| Compound | Space group | Case | experiment | Theory | Remark | Result |
|---|---|---|---|---|---|---|
| RbLiCl2 | P4/nmm | (100) slab, 7.1 Å slab | - | HSE12s | - | electron affinity (EA) 1.34 eV |
| Ga2TeS | P63mc | - | - | GW (G₀W₀@r2SCAN) | - | calculated bandgap 1.70 eV |
| ZrSe2Br2 | P-1 | ultrathin sheet, layer count 2 | - | HSEsol | - | calculated smallest valence-to-conduction band gap at the same k-point 2.189 eV |
| BaCaCdAsBi | Cmc21 | (110) surface, 8.9 Å film | - | DFT-LDA | doubtful: it includes the strain energy of another functional's geometry | surface energy γ 0.76 J/m^2 |
| OsHCl6 | C2/m | Ir dopant on an Os site (Ir_Os), on 1 of 4 sublattice sites | - | r2SCAN+rVV10 | - | net magnetic moment of the simulation cell (spin only) 1 μB; maximum local spin moment 1.657 μB |
| ZnSnSb2 | I-42d | - | band gap 0.4 eV (chalcopyrite, 298 K) | HSE03 | - | calculated largest energy gap near the Fermi level 0.356 eV; calculated ε(lowest unoccupied) − ε(highest occupied) 0.356 eV |
| TiAl2 | I41/amd | Pd dopant on an Al site (Pd_Al) (next to 8 Al and 4 Ti), x_Pd = 6.25% | - | r2SCAN+rVV10+SOC | - | D(E) averaged from about 0.4 eV below to about 0.4 eV above EF 0.442 states/eV per atom |
| 3R-AgAlO2 | - | As dopant on an Al site (As_Al), on 1 of 16 sublattice sites | undoped AgAlO2 (R-3m): optical gap 3.6 eV (powder, diffuse reflectance) | HSE06 hybrid DFT | - | calculated largest energy gap near the Fermi level 1.968 eV; calculated ε(lowest unoccupied) − ε(highest occupied) 1.968 eV |